According to SCAN0, GaAl3SbAs3 in P3m1 ((0001) biaxial strain, ε_∥ = +2.4%, ε_⊥ = 0) has a computed bandgap of 1.29 eV. At the DFT-LDA level, Ti3Mo2C2N3 in R3m shows a computed bandgap of 0.00 eV. At the DFT-LDA level, Y3TaSe7 in Cmcm shows a computed bandgap of 0.42 eV. According to WC, an isolated sheet of ordered SnS0.5Se0.5 (both in-plane lattice constants changed by +1.5%) has a computed bandgap of 1.04 eV. At the HSE06+D3 level, CaPS3 in R-3 (+4.5% uniaxial strain along [1-100]) shows a computed bandgap of 3.79 eV. According to r²SCAN-L, Ag2CuInS4 in I-42m ((001) biaxial strain, ε_∥ = +1.6%, ε_⊥ = 0) has a computed bandgap of 0.00 eV. At the rSCAN level, SrCu2O2 in I41/amd (+1% isotropic strain within the (100) plane) shows a computed bandgap of 2.07 eV. In experiments on unstrained SrCu2O2 (tetragonal, I41/amd), the band gap is 3.3 eV (direct). According to r²SCAN, strontium orthostannate (Sr2SnO4) in P42/ncm (ε_[001] = -1%, uniaxial) has a computed bandgap of 3.61 eV. In the lab, unstrained Sr2SnO4 (Cmce) shows an optical gap of 4.6 eV (roughly, at an unstated temperature, by optical absorption). According to GGA-PBEsol, Nb7Pt in I4/mmm (fixed V7Pt cell) has a computed bandgap of 0.00 eV. At the HSE level, PdCo2Pt5Ni2 in P2/m (+2% [100] uniaxial strain, lateral dimensions fixed) shows a computed bandgap of 0.00 eV. At the v2-sregTM level, Cr6SnPb in Pm-3 shows a computed bandgap of 0.00 eV. According to M06-SX, Sr2MgH6 in P-3m1 has a computed bandgap of 4.24 eV.